formula, symmetry, system, functional, atomic volume [Å³/atom], experiment
cubic Zn₃As₂ (zinc arsenide), Ia3̄, +1% (001) biaxial strain, PET-OMat-S (machine-learned potential), 21.3, unstrained Zn3As2 (Pn-3m): volume 19.61 Å³/atom (diffraction)
Pu2C3-type lanthanum sesquicarbide, -, +1.6% (001) biaxial strain, PBE, 17.5, unstrained La2C3 (I-43d): volume 17.14 Å³/atom (diffraction)